Simulation summary

Within PBE, Ca1 F6 Pb1 (R-3, No. 148) is found to have a volume per atom of 19.7 Å^3/atom.
Cl6 Rb2 Se1 (Fm-3m, No. 225) was studied in PBE, where its volume per atom equals 30.6 Å^3/atom. As measured, it has a volume of 27.59 Å³/atom (diffraction).
Ba2 O6 Ru1 (Fm-3m, No. 225) was studied in PBE, where its density equals 5.62 g cm⁻³, its E$_{compound}$ − E$_{competing}$ phases equals 42 meV per atom and its E$_{coh}$ equals 4.91 eV atom⁻¹.
Within r2SCAN, B6 Gd1 Nb2 (P6$_{3}$/mmc, No. 194) is found to have an elastic shear modulus of 202 GPa and a Young's modulus E of 475 GPa.
BaAlSn (P-6m2) was studied in r2SCAN+rVV10, where its magnetization M equals 0.00 μB per atom.
Within HSE06, I1 Os1 Se1 (P2$_{1}$/c, No. 14) is found to have a theoretical energy band gap of 0.31 eV.
Within the learned potential PET-MAD, at its own relaxed structure and not DFT's, Ir1 Sn1 Zr1 (F-43m, No. 216) is found to have a MLIP-relaxed volume of 21.61 Å^3/atom, an E$_{f}$ (MLIP energies, MLIP-relaxed geometries) of -0.843 eV atom⁻¹ and a MLIP energy above competing phases (MLIP-relaxed structures) of -173 meV per atom. In experiments on Ir1 Sn1 Zr1 (P-62m), the volume is 18.88 Å³/atom (diffraction).
Within PET-MAD, harmonic (on a structure that the potential relaxed and DFT didn't), Ba2Sc2O5 (P4/mmm) is found to have a minimum optical mode frequency at Γ from a machine-learning force field (MLFF, imaginary modes negative) of 80 cm^-1, a MLIP highest zone-center phonon frequency without the non-analytical correction of 729 cm^-1, a MLIP-predicted frequency of the softest cell-doubling mode (negative for an unstable mode) of 32 cm^-1, a largest imaginary phonon frequency from a machine-learning potential (given as negative, 0 if none) of 0 cm^-1, a phonon ω$_{max}$ (MLIP) of 783 cm^-1 and a ⟨ω$_{ph}$⟩ (ML potential) of 277 cm^-1.